Calculated properties

Compound; Space group; Case; Method; Remark; Result; experimental value
tetragonal SrPb2Bi; #123; -; DFT-LDA; -; volume 29.4 A^3/atom; -
rhombohedral CaInSCl; #160; -; rVV10; -; electron effective mass m* 1.07 m0; -
tetragonal SrHgF4; #123; -; AK13; -; "imaginary refractive index (193 nm) 0.699; static refractive index n(0) averaged over directions 1.583; optical birefringence (extraordinary minus ordinary) -0.033"; -
iridarsenite (IrAs2); P21/c; -; r²SCAN; -; volume 17.7 A^3/atom; volume = 17.34 Å³/atom (diffraction)
rhombohedral BaMgCu2; #166; -; r²SCAN; -; "product of resistivity and electron mean free path in the ab plane 12.12 10⁻¹⁶ Ω m²; ρλ figure of merit for c-axis transport 21.32 10⁻¹⁶ Ω m²"; -
trigonal RbAg3Se2; #164; in the unit cell of CsAg3Se2; r2SCAN50; -; calculated lowest direct bandgap 5.368 eV; -
orthorhombic ScCoFeGe2; #22; -; MACE-MPA-0 (machine-learned potential); -; volume 14.9 A^3/atom; -
trigonal B2NP; #156; biaxially strained by +3% in the (10-10) plane; HSE; without LO-TO splitting; highest phonon wavenumber at q = 0 (without LO–TO splitting) 939 1/cm; -
tetragonal Cu2Ni2AsP; #99; -; MS-PBEl; -; mean density of states in a window of roughly ±0.2 eV centred on E_F 0.633 states/eV per atom; -
trigonal In2GaN2As; #156; -; PET-OMat-S (machine-learned potential); -; volume 18.4 A^3/atom; -
monoclinic Sb3GaS4Te2; #8; -; r2SCAN+D3(BJ); doubtful; ε(0) 62.5; -
orthorhombic CsCuS; #63; -; MACE-MPA-0 (machine-learned potential); -; B_0 15 GPa; -
cubic IrRhCdGa; #216; -; PBEsol+DMFT; -; "largest local d moment surviving at long times in the paramagnet 0.045 μB; largest instantaneous d-shell magnetic moment 1.135 μB; quasiparticle mass enhancement 1/Z 1.067"; -
tetragonal MoVSi; #129; -; MACE-MPA-0 (machine-learned potential); -; volume 13.4 A^3/atom; -
orthorhombic VRh2Cu; #40; -; r²SCAN; -; volume 13.0 A^3/atom; -
β-zirconium monosilicide; -; -; WC; -; "mean density of states in a window of roughly ±0.2 eV centred on E_F 0.288 states/eV per atom; Fermi velocity averaged over the Fermi surface 4.850 10⁵ m/s"; -
orthorhombic Cl3F; #36; under 4 GPa pressure; rVV10; -; calculated lowest direct bandgap 1.970 eV; -
rhombohedral Ca3SeO6; #148; -; PBE0; -; "Voigt–Reuss–Hill shear modulus 61.37 GPa; Young's modulus E in the Hill approximation 158.0 GPa; C11 230.7 GPa; C12 83.89 GPa; C13 64.76 GPa; C33 227.2 GPa"; -
orthorhombic CuGe2As3; #44; -; GGA-PBEsol; -; B_0 72 GPa; -
orthorhombic YWO4; #65; -; HSE; -; calculated band gap 0.00 eV; -
β-Cu2HgI4; I-42m; -; HSE; -; "cell length a 6.174 Å; lattice parameter c 12.62 Å; mass density 5.768 g/cm^3; mean nearest-neighbor separation 2.671 Å; minimum first-shell coordination distance d_min of I 2.645 Å; distance from iodine to the furthest atom in its first coordination sphere 2.832 Å"; a = 6.067, c = 12.227 Å (298 K, powder neutron diffraction), density = 6.116 g/cm³ (tetragonal (red))
orthorhombic Ce2Zn2Al4SiGe; #38; -; GGA-PBEsol; -; formation energy -0.40 eV atom⁻¹; -
rhombohedral LaCuGa2; #166; -; GGA-PBEsol; -; elastic Debye temperature θ_D 309.3 K; -
monoclinic Cs2AuCuSe2; #12; -; r²SCAN; -; "frequency of the lowest Γ-point optical mode (negative values denote imaginary frequencies) 23.65 1/cm; ⟨ε_∞⟩ 4.244; static refractive index n(0) averaged over directions 2.060"; -